Within DFT-r2SCAN, the Au-Cu compound AuCu (I4_1/amd) is found to have a mean atomic volume of 15 Å³/atom. When AuCu (P4/mmm) is measured, the volume is 14.39 Å³/atom (diffraction).

Within BEEF-vdW, the Ti-Ni-Pt compound Ti4NiPt (P4/mmm) is found to have a mean atomic volume of 16 Å³/atom.

Sc3BiS6 (P21/m) was studied in PET-OMat-S (machine-learned potential), where its mean atomic volume equals 21 Å³/atom.

Y2ScAlO6 (yttrium scandium aluminum oxide) (P2_1/c) was studied in DFT-PBEsol, where its mean atomic volume equals 11 Å³/atom.

CsUO3Cl (P2_1/m) was studied in MACE-MPA-0 (machine-learned potential), where its mean atomic volume equals 24 Å³/atom. Measurements on it find a volume of 22.59 Å³/atom (296 K, diffraction).

Within DFT-PBEsol, the Ta-W-Mo compound TaW2Mo4 (I4mm) is found to have a mean atomic volume of 16 Å³/atom.

Within DFT-PBEsol, ZrTi2V2N5 (zirconium titanium vanadium nitride) (I4/mmm) is found to have a mean atomic volume of 10 Å³/atom.

the Au-Sn compound AuSn2 (C2/c) was studied in DFT-r2SCAN, where its mean atomic volume equals 24 Å³/atom. When AuSn2 (Pbca) is measured, the volume is 23.72 Å³/atom (diffraction).

Within rVV10, Y2O2BrI (P4mm) is found to have a mean atomic volume of 22 Å³/atom.

PtSi2 (Fm-3m) was studied in DFT-PBEsol, where its mean atomic volume equals 16 Å³/atom.

the Ni-Cu-Ag-Al compound Ni2Cu3Ag3Al2 (Pm) was studied in WC, where its mean atomic volume equals 14 Å³/atom.

Ti4N3 (I4/mmm) was studied in DFT-r2SCAN, where its mean atomic volume equals 11 Å³/atom.

Within DFT-r2SCAN, KMnCl3 (potassium manganese trichloride) (P4/mbm) (remark: not the ground state) is found to have a mean atomic volume of 25 Å³/atom.

Cu2HgSnSeS3 (Cm) was studied in SOGGA, where its mean atomic volume equals 21 Å³/atom.

Within DFT-r2SCAN, RbHS (rubidium bisulfide) (Cmcm) is found to have a mean atomic volume of 26 Å³/atom.

Hf3VSe6Te2 (Pm) was studied in rVV10, where its mean atomic volume equals 26 Å³/atom.

the Zr-Pd-In compound ZrPdIn2 (P4/mmm) was studied in DFT-PBEsol, where its mean atomic volume equals 19 Å³/atom.

Within WC, BaZrO3 (barium zirconium oxide) (I4/mcm) is found to have a mean atomic volume of 15 Å³/atom. As measured, BaZrO3 (Pm-3m) has a volume of 14.73 Å³/atom (diffraction).

Within DFT (LDA), Tl2MnCl6 (thallium manganese chloride) (Fm-3m) is found to have a mean atomic volume of 22 Å³/atom.

TiNb2Mo4Al (C2/m) was studied in DFT-HSE06, where its mean atomic volume equals 16 Å³/atom.

CsSnBr3 (P4/mbm) was studied in DFT-HSE06, where its mean atomic volume equals 40 Å³/atom.

FrNaS (Cmcm) was studied in DFT-r2SCAN, where its mean atomic volume equals 37 Å³/atom.

Within DFT-PBEsol, Bi3Se3O (P6_3/m) is found to have a mean atomic volume of 28 Å³/atom.

Ba2Y2Bi2S (barium yttrium bismuth sulfide) (I4/mmm) was studied in DFT-PBEsol, where its mean atomic volume equals 34 Å³/atom.